Calculated properties

Formula & Symmetry & Case & observed & Theory & Remark & Result \\
\hline
AlGa$_{2}$BN$_{4}$ & #6 & - & - & PBE0@PBE & - & calculated smallest direct gap 4.494 eV \\
Co$_{4}$GeSi$_{3}$ & #146 & +0.5% uniaxial strain along [0001] & - & GFN1-xTB (tight binding) & - & ΔE vs. the undeformed cell 0.126 meV per atom; uniaxial stress σ (positive in tension) 0.767 GPa \\
PbCs$_{2}$GeO$_{4}$ & #5 & - & - & SevenNet-0+D3(BJ) (machine-learned potential) & without LO-TO splitting & maximum zone-center phonon frequency (no LO-TO splitting) 645 cm^-1 \\
Ga$_{2}$TeSe & #187 & - & - & SevenNet-0+D3(BJ) (machine-learned potential) & - & formation energy per atom -0.43 eV atom⁻¹ \\
GeSi5 & I-4m2 & at 4 GPa & - & PBE0@PBE & - & calculated band gap 1.62 eV \\
theta-aluminium oxide & - & +2% uniaxial strain along [001] & unstrained Al2O3 (corundum, R-3c): highest zone-centre phonon 751 cm⁻¹ (ceramic, Raman backscattering) & PBEsol & without LO-TO splitting & maximum zone-center phonon frequency (no LO-TO splitting) 797 cm^-1 \\
Sn$_{6}$PdAu$_{5}$ & #164 & - & - & PBEsol & - & formation energy per atom -0.27 eV atom⁻¹ \\
vanadium(IV) oxide(R) & - & - & - & PET-OMat-S (machine-learned potential) & doubtful: it relaxed to a cell whose proportions differ from the given one's by over 8% & Hill-averaged shear modulus G$_{H}$ 111.7 GPa; E$_{Hill}$ 287.4 GPa; stiffness matrix element C11 313.3 GPa; stiffness matrix element C12 193.5 GPa; stiffness matrix element C13 162.0 GPa; stiffness matrix element C33 355.4 GPa \\
Nb$_{2}$Ta$_{2}$CN$_{3}$ & #139 & +3% biaxial strain in the (001) plane, other dimensions held & - & r²SCAN & - & average DOS within approximately ±0.2 eV of the Fermi level 0.487 states/eV per atom; ΔE vs. the undeformed cell 46.07 meV per atom; average in-plane stress (σ$_{xx}$ + σ$_{yy}$)/2 (tensile > 0) 20.94 GPa \\
NbTaB$_{2}$ & #38 & +2% uniaxial strain along [100] & - & r²SCAN+rVV10 & - & calculated band gap 0.00 eV \\
Cs$_{6}$S$_{2}$ICl & #187 & - & - & HSE06@PBE & - & calculated band gap 2.72 eV \\
Cu2TeSe & P-6m2 & -2% biaxial strain in the (0001) plane & - & PBE & without LO-TO splitting & maximum zone-center phonon frequency (no LO-TO splitting) 158 cm^-1 \\
fluorite-type CoSi2 & Fm-3m & - & - & r²SCAN & - & average DOS within approximately ±0.2 eV of the Fermi level 0.321 states/eV per atom; average Fermi velocity 7.912 10⁵ m/s \\
Co$_{2}$Ag & #164 & on the lattice of RhCo2 & - & PBE & without LO-TO splitting & maximum zone-center phonon frequency (no LO-TO splitting) 324 cm^-1 \\
KH$_{3}$F$_{4}$ & #167 & +4.5% uniaxial strain along [1-100] & - & HSE06@PBE & - & calculated band gap 9.57 eV \\
Ge$_{2}$GaSbTe$_{5}$ & #160 & - & - & HSE06 & - & calculated band gap 0.00 eV \\